crystal & space group & system & theory & result & measured \\
\hline
trigonal Sc$_{3}$CuAg$_{2}$Se$_{6}$ & P$\bar{3}$1m & - & r2SCAN meta-GGA & θ$_{D}$ from elastic constants 230.1 K & - \\
orthorhombic Mn$_{2}$AlGa$_{5}$ & C222 & - & r2SCAN meta-GGA & magnetic moment 0.8 Bohr magnetons per atom & - \\
trigonal mercuric telluride & P3$_{2}$21 & Zr on the Hg site (Zr$_\text{Hg}$), 1 in 12 & optB86b-vdW & calculated energy separation between the highest filled and lowest empty states 0.000 eV & - \\
tetragonal HfZrAu$_{2}$ & P4mm & - & PET-OMat-S (machine-learned potential) & V/N 20 Å³/atom & - \\
orthorhombic Ta$_{3}$Nb$_{2}$Au & Cmmm & - & r2SCAN meta-GGA & ρ$_{calc}$ 14.47 g cm⁻³; average nearest-neighbor distance 2.801 Å; cell parameter a 4.634 Å; unit-cell parameter b 13.50 Å; c 3.398 Å; mean bond length at the Nb site for 8-fold coordination 2.833 Å & - \\
Li2CdGeO4 & Pmn21 & - & r2SCAN meta-GGA & cell parameter a 6.675 Å; unit-cell parameter b 5.435 Å; c 5.132 Å & a = 6.64, b = 5.47, c = 5.13 Å (diffraction, on the paper's own axes) \\
monoclinic Pd$_{7}$Cu$_{2}$ & C2/m & - & r2SCAN meta-GGA & V/N 14 Å³/atom & - \\
pyrochlore Lu2Ge2O7 & Fd-3m & - & HSE03 & calculated band gap E$_{g}$ 5.0 eV & - \\
Sc6Ga2O & Fm-3m & - & WC & enthalpy of formation -1.0 eV atom⁻¹ & - \\
monoclinic ScIn$_{2}$GaAl$_{3}$N$_{7}$ & Cm & - & r2SCAN meta-GGA & electron effective mass m* 0.26 mₑ & - \\
monoclinic Y$_{3}$BiTe$_{2}$ & C2/m & Sc on the Y site (Sc$_\text{Y}$) (site 2 of 2), 1 in 15 & r2SCAN meta-GGA & near-Fermi-level density of states (DOS, window half-width ≈ 0.4 eV) 0.473 states/eV per atom & - \\
tetragonal SrCaMo$_{2}$O$_{8}$ & I$\bar{4}$m2 & neutral Mo vacancy (V$_\text{Mo}$) (site 2 of 2), 36-atom cell & DFT-LDA & M$_{tot}$ per cell 6 Bohr magnetons; highest spin magnetic moment among all atomic sites 1.413 Bohr magnetons & - \\
YScRu3Ni & R3m & - & PBEsol+DMFT & calculated band gap E$_{g}$ 0.0 eV & - \\
rock-salt magnesium selenide & Fm$\bar{3}$m & Ni on the Mg site (Ni$_\text{Mg}$), 1 in 27 & HSE06 hybrid DFT & energy of substitution 1.8 eV & - \\
orthorhombic Ag$_{6}$Cu$_{5}$Al & Amm2 & neutral O in an interstitial position (O$_\text{i}$), 36-atom cell & r2SCAN meta-GGA & maximum host-atom displacement 0.319 Å & - \\
tetragonal Sc$_{2}$RuAgC & P4/mmm & Au on the Ru site (Au$_\text{Ru}$), 1 in 6 & HSEsol & near-Fermi-level density of states (DOS, window half-width ≈ 0.4 eV) 0.337 states/eV per atom & - \\